PBE+D3(BJ) predicts that Ga5Al3Se8 [P3m1] has a heat of formation of -0.6 eV per atom.
PET-OMAD-S (machine-learned potential) predicts that delafossite silver indium oxide ((10-10) in-plane biaxial strain of -3.6%, no out-of-plane cell relaxation) has a min. optical phonon freq. at Γ (imag. as negative) of 68.56 cm⁻¹.
HSE06@PBE predicts that GeSiO4 [P63] (-1% biaxial strain in the (0001) plane) has a calculated lowest direct bandgap of 6.239 eV.
r2SCAN predicts that TiV3O8 [P2/m] (+0.5% biaxial strain in the (001) plane) has a largest O–ligand distance in the first coordination shell of 2.005 Å and a strain perpendicular to the (001) plane of -0.613 %.
PBE predicts that Ba2AgSb [Fm-3m] (sheared by +1.12% between the [110] and [001] axes) has a min. optical phonon freq. at Γ (imag. as negative) of 54.02 cm⁻¹.
MACE-MPA-0 (machine-learned potential) predicts that Sr2ZrTiO6 [Amm2] (starting from the Amm2 structure) has a Voigt–Reuss–Hill shear modulus of 46.58 GPa, an aggregate Young's modulus Y (VRH) of 124.1 GPa, a Poisson's ratio (Hill) of 0.332, a longitudinal acoustic velocity (polycrystalline average) of 6.124 km s⁻¹, an isotropic aggregate VS of 3.073 km s⁻¹ and an elastic-constant Debye temperature TD of 427.7 K.
HSE06@PBE predicts that GeBi3SbS7 [P3m1] has a calculated lowest direct bandgap of 0.968 eV.
PBEsol predicts that chalcopyrite lithium gallium ditelluride has a calculated lowest direct bandgap of 1.692 eV. Experimentally, it has a band gap of 2.31 eV (chalcopyrite).
vdW-DF-cx gives Cd2BeS3 [P3m1] a calculated E_gap of 1.5 eV.
PBEsol predicts that Ga2PAs [P3m1] has an elastic-constant Debye temperature TD of 377.7 K.
PBEsol gives niobyl arsenate [P4/nmm] (keeping the NbPO5 lattice) (remark: doubtful) a hole effective mass (harmonic mean over directions) of 1.832 m0.
PBE predicts that AuAg [R-3m] (CuPt-type starting geometry) has a volume of 18 A^3/atom.
SevenNet-0 (machine-learned potential) gives InAlO3 [Imma] a Voigt–Reuss–Hill shear modulus of 87.50 GPa and an aggregate Young's modulus Y (VRH) of 225.4 GPa.
PBEsol gives B2 CoFe [Pm-3m] a density of electronic states g(E) within roughly 0.2 eV on either side of the Fermi level of 0.726 states/eV per atom, a DOS spin polarization near EF of -60.65 % and a largest on-site spin moment of 2.725 Bohr magnetons. In experiments on it, the ordered moment is 3.05 μB (ordered CsCl type, for Fe, approximate).
LDA gives antifluorite dirubidium selenide a calculated lowest direct bandgap of 1.998 eV.
PBEsol predicts that HfVTi2O8 [Cmm2] has an a-axis lattice constant of 6.527 Å, a cell parameter along the b axis of 6.593 Å, a unit cell dimension c of 6.011 Å, a ρ of 5.818 g/cm3, a mean nearest-neighbour distance of 1.947 Å and a shortest Hf–neighbor distance in the first coordination shell of 2.059 Å.
PET-OMat-S (machine-learned potential) gives MnNi2Sb [P4/mmm] (P4/mmm order with 33% unlike pairs) a volume of 14 A^3/atom. In experiments on MnNi2Sb (Fm-3m), the volume is 13.50 Å³/atom (diffraction).
PBE gives VTiSi2 [P21/m] a ρ of 4.578 g/cm3, a mean nearest-neighbour distance of 2.451 Å, an a-axis lattice constant of 4.903 Å, a cell parameter along the b axis of 3.643 Å, a unit cell dimension c of 6.295 Å and a β (conventional cell) of 91.41 deg.
PBEsol predicts that LiV2O4 [Fd-3m] has a magnetization M of 0.4 μ_B/atom.
PBEsol predicts that BaSrRu2O6 [Imm2] (at 10 GPa) has a largest O–ligand distance in the first coordination shell of 1.962 Å and a ΔV/V of -4.756 %.
Stillinger-Weber (force field) predicts that Zn2SSe [P-4m2] (-1% uniaxial strain along [100]) has an elastic strain energy of 0.540 meV/atom and a uniaxial tensile stress (negative in compression) of -0.843 GPa.
r²SCAN+D3(BJ) gives In3GaO6 [R3] (biaxial ε∥ = -1.2%, (0001) plane) a calculated E_gap of 2.2 eV.
LDA predicts that zinc-blende CdTe [F-43m] (at 2 GPa) has a calculated lowest direct bandgap of 0.854 eV. As measured, CdTe (F-43m) at ambient pressure has a band gap of 1.44 eV.
PBE gives MgZnSe2 [R-3m] an a-axis lattice constant of 3.850 Å, a unit cell dimension c of 18.84 Å, a ρ of 5.100 g/cm3, a mean nearest-neighbour distance of 2.707 Å, a shortest Se–neighbor distance in the first coordination shell of 2.693 Å and a largest Se–ligand distance in the first coordination shell of 2.751 Å.
PBE predicts that gallium mononitride (biaxial ε∥ = +0.8%, (10-10) plane) has a min. optical phonon freq. at Γ (imag. as negative) of 136.8 cm⁻¹.
PBE predicts that an atomically thin sheet of In2Ga4Se3S3 (uniaxially strained by +3% along a shortest lattice vector) has an electron effective mass m* of 0.21 m0.
rigid-ion Morse (force field) gives Mg2SnSiO6 [R3] a C44 of 51.58 GPa, a Poisson's ratio (Hill) of 0.302, a longitudinal acoustic velocity (polycrystalline average) of 7.477 km s⁻¹, an isotropic aggregate VS of 3.980 km s⁻¹ and an elastic-constant Debye temperature TD of 608.1 K.
GW (G0W0@PBE) predicts that Mo2S3Te [P3m1] (+1% [11-20] uniaxial strain) has a calculated E_gap of 0.6 eV.
SCAN predicts that Ti2Ta3Nb3C4 [P3m1] (-1% [0001] uniaxial strain) has a calculated E_gap of 0.0 eV.
PBE predicts that AlGa3Sb4 [P-43m] has an a-axis lattice constant of 6.219 Å, a ρ of 4.994 g/cm3, a mean nearest-neighbour distance of 2.692 Å, a shortest Sb–neighbor distance in the first coordination shell of 2.692 Å and a largest Sb–ligand distance in the first coordination shell of 2.695 Å.
PBE gives cubic spinel cadmium indium oxide an a-axis lattice constant of 9.332 Å, a ρ of 6.638 g/cm3, a mean nearest-neighbour distance of 2.219 Å, a shortest Cd–neighbor distance in the first coordination shell of 2.234 Å and a largest Cd–ligand distance in the first coordination shell of 2.234 Å. When it is measured, a = 9.167 Å (spinel) and the density is 6.92 g/cm³ (spinel, powder).
PBEsol predicts that CoNiB [Fmmm] has a volume of 8 A^3/atom.